DFT results

DFT (PBE) gives goethite (HFeO$_2$) (biaxial ε$_∥$ = +3%, (010) plane) an effective mass of electrons of 2.21 m_0. AM05 predicts that triclinic In$_4$NPAs$_2$ (P1) (P1 chemical order, 50% hetero-pairs) has an energy relative to the Cm ordering with 46% unlike pairs of -8.755 meV per atom. DFT (PBE) gives tetragonal sodium gadolinium oxide (NaGdO$_2$) (I4$_1$/amd) (biaxial ε$_∥$ = +2%, (001) plane) a frequency of the lowest Γ-point optical mode (negative values denote imaginary frequencies) of 84.21 cm⁻¹. AM05 gives cubic tungsten sulfide (WS$_2$) (Pa$\bar{3}$) a DOS within ~0.4 eV of E$_F$ of 1.008 states/eV per atom. In experiments on GeO2 (rutile structure, P42/mnm) at ambient pressure, the C44 is 161.5 GPa (298 K). PBE+D3(BJ) gives rutile GeO2 (P42/mnm) (at 8 GPa) a stiffness matrix element C44 of 150.1 GPa. PBEsol+D3(BJ) gives cubic Li$_3$SbO$_4$ (P$\bar{4}$3m) a directional harmonic mean hole mass ⟨1/m$_h$*⟩⁻¹ of 4.828 m_0. Experimentally, Ir (Fm-3m) has a volume of 14.15 Å³/atom (diffraction). DFT (PBE) predicts that hcp Ir (P63/mmc) has a mean atomic volume of 14.6 Å³/atom. r2SCAN+rVV10 predicts that monoclinic ordered NbAs$_{0.25}$P$_{0.75}$ (Cm) (biaxial ε$_∥$ = +3%, (001) plane) has a calculated bandgap energy of 0.00 eV.